Calculated properties

* CrF4Li (P2/c, no. 13): DFT-PBE largest atomic moment 2.33 μB, magnetisation 0.52 T, lead of parallel spins over the best other order -0.3 meV per magnetic atom
* Ir2NbOs (P4/mmm, no. 123): DFT-r2SCAN formation energy -0.50 eV/atom
* Sr2CuAuAs2 (Pmm2): r2SCAN+rVV10 magnetic moment 0.00 μB/atom
* CsOH·6H2O (Pmm2, no. 25): r2SCAN+rVV10 formation energy -1.13 eV/atom
* BaMgO2 (R-3m, no. 166): DFT-PBE volume 15.1 Å³/atom
* Cd2CsLaTe4 (P3m1, no. 156): DFT-r2SCAN formation energy -1.15 eV/atom
* Lu2Se3 (C2/m): r2SCAN+rVV10 density 7.73 g/cm³, energy above competing phases 69 meV/atom, cohesive energy 5.48 eV/atom
* Se2VZr (P-3m1, no. 164): DFT-r2SCAN density 6.49 g/cm³, cohesive energy 5.04 eV/atom, states at Fermi level 0.481 per eV per atom
* Fe2LiMnO4 (P-1, no. 2): r2SCAN+U largest atomic moment 4.17 μB, magnetisation 0.58 T, lead of parallel spins over the best other order -50 meV per magnetic atom
* NaH2PO4 (Fdd2): DFT-HSE06 theoretical least direct gap 7.39 eV, density 2.42 g/cm³, energy above competing phases 13 meV/atom [observed: NaH2PO4 (P21/c): density = 2.36 g/cm³]
* PNH5Cl (Pmn21): DFT-HSE06 theoretical least direct gap 5.70 eV
* Co2BiTe (P-6m2): DFT-r2SCAN largest atomic moment 1.58 μB, magnetisation 0.42 T, size of the spin polarisation at Fermi level 52 %, lead of parallel spins over the best other order 101.9 meV per magnetic atom
* CrGaNi8 (P4/m, no. 83): r2SCAN+rVV10 formation energy -0.07 eV/atom
* CsTaSe5 (P21): r2SCAN+rVV10 formation energy -0.75 eV/atom
* Cl2Co2O5Sr3 (Immm, no. 71): DFT-PBE theoretical band gap 0.00 eV
* FeOCl·2H2O (Pmmn, no. 59): r2SCAN+U+rVV10 volume 10.2 Å³/atom
* moganite (O2Si) (C2/c, no. 15): evGW0 from PBE least direct gap by evGW0 10.04 eV [observed: O2Si (P42/mnm): optical gap = 8.75 eV (single crystal, 290 K, optical absorption threshold)]
* CoNa4S4 (P-421c, no. 114): DFT-r2SCAN volume 22.1 Å³/atom
* LiO4Re (F-43m, no. 216): DFT-HSE06 theoretical band gap 5.96 eV
* AsLi3 (Fm-3m, no. 225): DFT-HSE06 theoretical least direct gap 3.29 eV, density 2.82 g/cm³ [observed: AsLi3 (Na3As type, P63/mmc): density = 2.45 g/cm³ (X-ray density)]
* Nb2O12Pu3U2 (C2/m, no. 12): DFT-r2SCAN mean voltage with Li down to 0.05 V 0.32 V, capacity for Li down to 0.05 V 406 mAh/g, change of volume with Li down to 0.05 V 58 %
* Ce3Pd4Si4 (Immm, no. 71): DFT-r2SCAN density 7.31 g/cm³, energy above competing phases -2 meV/atom, cohesive energy 5.22 eV/atom, states at Fermi level 0.92 per eV per atom
* Ir2K3O9Y (P63/mmc, no. 194): DFT-r2SCAN density 5.54 g/cm³, cohesive energy 4.79 eV/atom
* CaLi2O4Si (I-42m, no. 121): r2SCAN+U density 2.97 g/cm³, energy above competing phases -19 meV/atom
* Ba2Bi2O5 (P21/c, no. 14): DFT-PBE formation energy -1.91 eV/atom
* Sc3Ni3Ga2Si (P-62m): DFT-r2SCAN density 5.79 g/cm³, energy above competing phases 87 meV/atom, cohesive energy 4.71 eV/atom, states at Fermi level 0.57 per eV per atom
* Ta3Mo2C4 (P-3m1), no spin: DFT-r2SCAN density 12.43 g/cm³, cohesive energy 7.76 eV/atom, states at Fermi level 0.423 per eV per atom
* Bi3Ni6S5 (Cm, no. 8): r2SCAN+rVV10 theoretical band gap 0.00 eV
* Lu2TeO6 (Pnnm): DFT-HSE06 theoretical band gap 5.24 eV
* BrI4InZn (R3, no. 146): r2SCAN+U+rVV10 theoretical least direct gap 2.17 eV
* AlMn2Pd2 (I4/mmm, no. 139): DFT-r2SCAN formation energy -0.58 eV/atom
* tetragonal spinel Cr2NiO4: PBE+U magnetic moment 0.57 μB/atom [observed: net moment = 0.0429 μB/atom]